Simulation summary

Calculations on HgSe [P3₂21] with DFT (PBE) yield a volume of 30.0 Å³/atom. When HgSe (F-43m) is measured, the volume is 28.15 Å³/atom (diffraction). Calculations on Ni2AsSb [P-6m2] with DFT (PBE) yield a c13 of 90.47 GPa, a c33 of 182.3 GPa, a c44 of 42.17 GPa, a νH of 0.350, a longitudinal sound velocity vl (polycrystalline) of 4.660 km s⁻¹ and a S-wave velocity of the polycrystalline material of 2.239 km s⁻¹. With GW (G0W0 from PBE), we obtain for zincblende Si₀.₅Ge₀.₅ (-1.5% equibiaxial strain in (001)) a calculated Eg^dir of 2.602 eV. With DFT (PBEsol), we obtain for C15 ZrCo2 [Fd-3m] a density of states within about 0.2 eV of the Fermi energy of 1.229 states/eV per atom.